formula	space group	measured	functional	result
Au3BaNaSb2	R-3m	-	HSE06	calculated band gap 0.0 eV
LaLi2Te2	I4/mmm	-	PBE	magnetic moment 0.0 μB/atom
NbLaBa2O6	C2/m	volume 16.10 Å³/atom (diffraction)	r²SCAN	volume 16 Å³/atom
TaMnFe	Imma	-	r²SCAN	volume 14 Å³/atom
Sn3Ni2Sc3Li3	I-4m2	-	r²SCAN	magnetic moment 0.0 μB/atom
NbS4	C2/m	-	HSEsol	magnetic moment 0.0 μB/atom
FeMnBr4	R-3m	-	r2SCAN+U+rVV10	density 4.54 g/cm³; energy above competing phases 2 meV/atom
KNaNiH6	F-43m	-	PBE	density 1.88 g/cm³; energy above competing phases 21 meV/atom; cohesive energy 2.43 eV/atom
HT-clinoenstatite MgSiO3	-	MgSiO3 (perovskite, Pnma): shear modulus 177 GPa (298 K, Brillouin scattering); MgSiO3 (phase not stated): Young's modulus 90 GPa (ceramic)	PBE	shear modulus 66.4 GPa; Young's modulus 160 GPa
AgSbS2	C2/c	AgSbS2 (phase not stated): formation enthalpy -103 kJ/mol (298 K, EMF)	r2SCAN+rVV10	formation energy -0.2 eV/atom
V2Cs2HF5	Amm2	-	r2SCAN+U	formation energy -2.6 eV/atom
OsBaH8	I-4m2	-	r²SCAN	Bader charge of H -0.28 e